First-principles data

[r2SCAN+U] nickel(III) fluoride (NiF₃) in No. 148: D_calc = 4.48 g/cm^3, E_hull (compound itself excluded from the hull) = -94 meV per atom
[the free ion's multiplets] Eu₂CH₂ in No. 164: effective paramagnetic moment μ_eff of the isolated f-electron ion at room temperature = 3.1 μ_B
[r2SCAN] Ag3Sb in Pmma: D_calc = 9.40 g/cm^3, cohesive energy E_c = 2.71 eV atom⁻¹, D(E_F) = 0.309 per eV per atom [experimental value: Ag3Sb (dyscrasite): density 9.74 g/cm³ (natural mineral)]
[r2SCAN] Na2CrAs in Cmcm: D_calc = 3.15 g/cm^3, cohesive energy E_c = 2.42 eV atom⁻¹
[r2SCAN+U] As₃LaMn₃Na₃O₁₅ in No. 176: (V_filled − V_empty)/V_empty for Na insertion = 10.6 %, average potential vs. Na metal for complete Na removal = 4.58 V, binding energy averaged over all Na atoms in the crystal = 4.58 eV atom⁻¹, energy above competing phases after complete Na removal = 128 meV per atom, V_avg for complete Na removal = 4.58 V
[HSE06] perovskite KO₃U: calculated minimum direct band gap = 3.77 eV
[HSE06 with spin-orbit coupling] Cl₄S₂Te₂Zr₃ in No. 3: HSE06 direct–fundamental gap difference including SOC = 0.05 eV, SOC-induced band gap narrowing (HSE06) = 0.05 eV
[r2SCAN] Co₂ScSe₄Tl in No. 164: cell volume per atom = 23.9 Å³/atom
[r2SCAN+U] NiO₃Pm in No. 11 (remark: 4f levels left out): calculated E_g = 0.41 eV
[HSEsol] cesium strontium bromide (CsSrBr₃) in No. 74: magnetic moment = 0.00 μB per atom
[PBE] CrMn₂Si in No. 225: D_calc = 7.21 g/cm^3, E_hull (compound itself excluded from the hull) = 9 meV per atom, cohesive energy E_c = 4.43 eV atom⁻¹, D(E_F) = 0.86 per eV per atom
[r2SCAN+U] FeLi₂NiO₄ in No. 15: cell volume per atom = 8.8 Å³/atom
[r2SCAN] (H3O)ZnAsO4 in P1: formation energy from the elements = -1.25 eV atom⁻¹
[r2SCAN] hexagonal AlPdY in No. 189: cell volume per atom = 19.9 Å³/atom
[r2SCAN] O₄Pd₂Sc in No. 88: D_calc = 7.04 g/cm^3, E_hull (compound itself excluded from the hull) = 10 meV per atom, cohesive energy E_c = 5.08 eV atom⁻¹, D(E_F) = 0.15 per eV per atom
[HSE06] RbS₂Tb in No. 166 (remark: 4f levels left out): calculated minimum direct band gap = 3.79 eV
[HSEsol] K₂P₃ in No. 69: formation energy from the elements = -0.46 eV atom⁻¹
[HSE06] Bi2TeO6 in P21/c: calculated E_g = 2.98 eV
[rev-vdW-DF2] AuCl₂Li in No. 132: formation energy from the elements = -1.03 eV atom⁻¹
[r2SCAN+rVV10] I₆VY in No. 148: maximum atomic magnetic moment μ_max = 2.02 μ_B, magnetic polarization J = 0.08 T, energy of the lowest non-ferromagnetic order relative to the ferromagnetic state = 5 meV per magnetic atom
[r2SCAN] sodium yttrium double carbonate (NaY(CO₃)₂) in No. 188: magnetic moment = 0.00 μB per atom
[r2SCAN0] aluminium orthophosphate (AlPO₄) in No. 9: calculated E_g = 8.64 eV [experimental value: AlPO4 (phase not stated): optical gap 8.1 eV]
[PBE] Li₆S₂Se in No. 189: formation energy from the elements = -1.26 eV atom⁻¹
[r2SCAN] B₃EuO₆ in No. 146: cell volume per atom = 8.4 Å³/atom [experimental value: B3EuO6 (C2/c): volume 9.87 Å³/atom (293 K, diffraction)]
[r2SCAN+rVV10 fit to orders] FeGa₄N₅ in No. 5, transition: Néel: Curie–Weiss temperature Θ_CW from exchange parameters fitted to magnetic orderings = -1945 K, spin-wave bandwidth from exchange constants fitted to magnetic orderings = 178 meV, spin-wave speed c from a spin model fitted to the energies of magnetic orderings = 62.8 km s⁻¹
[r2SCAN] AlH₆K₂Li in No. 225: formation energy from the elements = -0.36 eV atom⁻¹
[r2SCAN] Au₂Ga₃ in No. 194: D_calc = 10.67 g/cm^3, E_hull (compound itself excluded from the hull) = 1 meV per atom, cohesive energy E_c = 3.29 eV atom⁻¹, D(E_F) = 0.27 per eV per atom
[PBE] AsFe₃Ga in No. 187: maximum atomic magnetic moment μ_max = 2.20 μ_B, magnetic polarization J = 0.95 T, absolute spin polarisation at the Fermi level = 7 %, energy of the lowest non-ferromagnetic order relative to the ferromagnetic state = 20 meV per magnetic atom
[r2SCAN+rVV10] AuF₆Sc in No. 2: B_0 = 25 GPa
[r2SCAN+U] FeH₂NiO₄ in No. 43: spin polarisation of the current along its most favourable direction = 0.0 %, largest altermagnetic splitting between spin-up and spin-down bands = 0.00 eV, average AM spin splitting = 0.000 eV, altermagnetic (AM) stabilisation energy ΔE = min(E_non-AM) − min(E_AM) = -2.1 meV per magnetic atom
[r2SCAN+U] CuF₇KV in No. 15: cell volume per atom = 15.2 Å³/atom
[r2SCAN] CsTaTe₃ in No. 194: D_calc = 6.20 g/cm^3, E_hull (compound itself excluded from the hull) = -68 meV per atom, D(E_F) = 0.351 per eV per atom